Calculated properties

revPBE+D3 gives Cs2W3O9(TeO3) (space group #173) an elastic stiffness coefficient c33 of 42.4 GPa, an elastic stiffness coefficient c44 of 20.1 GPa and an elastic stiffness coefficient c66 of 41.9 GPa.
vdW-DF3-opt2 gives B2 TiCo (space group #221) an elastic stiffness coefficient c33 of 246 GPa, an elastic stiffness coefficient c44 of 63.1 GPa and an elastic stiffness coefficient c66 of 63.1 GPa. In the lab, TiCo (Pm-3m) shows a C44 of 68 GPa (rectangular parallelepiped resonance).
r2SCAN0 predicts that α-Fe2O3 (space group R-3c) has an elastic stiffness coefficient c33 of 355 GPa, an elastic stiffness coefficient c44 of 100 GPa and an elastic stiffness coefficient c66 of 106 GPa. In the lab, it shows a C33 of 299.2 GPa (single crystal, 298 K, ultrasonic), a C44 of 85.3 GPa and a C66 of 93.5 GPa (hematite, single crystal).
vdW-DF2 gives C15 ZrFe2 (space group Fd-3m) an elastic stiffness coefficient c33 of 186 GPa, an elastic stiffness coefficient c44 of 65.2 GPa and an elastic stiffness coefficient c66 of 65.2 GPa.
RPBE gives chalcopyrite copper gallium disulfide (space group #122) an elastic stiffness coefficient c33 of 96.1 GPa, an elastic stiffness coefficient c44 of 47.0 GPa and an elastic stiffness coefficient c66 of 47.3 GPa.
HSE06+D3 predicts that Sr2Co2O5 (space group #46) has an elastic stiffness coefficient c33 of 211 GPa, an elastic stiffness coefficient c44 of 57.3 GPa and an elastic stiffness coefficient c66 of 65.2 GPa.
BLYP predicts that ErPdSb (space group #216) has an elastic stiffness coefficient c33 of 119 GPa, an elastic stiffness coefficient c44 of 41.7 GPa and an elastic stiffness coefficient c66 of 41.7 GPa.
revPBE predicts that SrIn2As2 (space group #194) has an elastic stiffness coefficient c33 of 77.1 GPa, an elastic stiffness coefficient c44 of 25.1 GPa and an elastic stiffness coefficient c66 of 28.4 GPa.
r²SCAN gives marcasite-type FeSe2 (space group Pnnm) an elastic stiffness coefficient c33 of 246 GPa, an elastic stiffness coefficient c44 of 78.8 GPa and an elastic stiffness coefficient c66 of 117 GPa.
r2SCAN+rVV10 gives barium magnesium tetrafluoride (space group #36) an elastic stiffness coefficient c33 of 105 GPa, an elastic stiffness coefficient c44 of 25.7 GPa and an elastic stiffness coefficient c66 of 34.3 GPa.
HSE predicts that alpha-BiBO has an elastic stiffness coefficient c33 of 128 GPa, an elastic stiffness coefficient c44 of 9.8 GPa and an elastic stiffness coefficient c66 of 70.8 GPa.
RPBE gives γ-nickel an elastic stiffness coefficient c33 of 255 GPa, an elastic stiffness coefficient c44 of 122 GPa and an elastic stiffness coefficient c66 of 122 GPa. In the lab, it shows a C44 of 124 GPa (298 K).
HSE06+D3 gives holmium vanadate (space group #141) an elastic stiffness coefficient c33 of 348 GPa, an elastic stiffness coefficient c44 of 52.3 GPa and an elastic stiffness coefficient c66 of 18.9 GPa. Measurements on it find a C33 of 310.5 GPa, a C44 of 48.5 GPa and a C66 of 16.07 GPa.
HSEsol predicts that chalcopyrite AgGaS2 (space group I-42d) has an elastic stiffness coefficient c33 of 87.5 GPa, an elastic stiffness coefficient c44 of 29.5 GPa and an elastic stiffness coefficient c66 of 36.7 GPa. Experiment gives it a C33 of 75.8 GPa (tetragonal, single crystal, 298 K), a C44 of 24.1 GPa (tetragonal, single crystal, 298 K) and a C66 of 30.8 GPa (chalcopyrite, Brillouin scattering).
r²SCAN predicts that ferrosilite (iron(II) metasilicate) (space group #61) has an elastic stiffness coefficient c33 of 129 GPa, an elastic stiffness coefficient c44 of 54.0 GPa and an elastic stiffness coefficient c66 of 57.0 GPa.
PBE0 gives samarium orthoaluminate perovskite an elastic stiffness coefficient c33 of 403 GPa, an elastic stiffness coefficient c44 of 150 GPa and an elastic stiffness coefficient c66 of 156 GPa.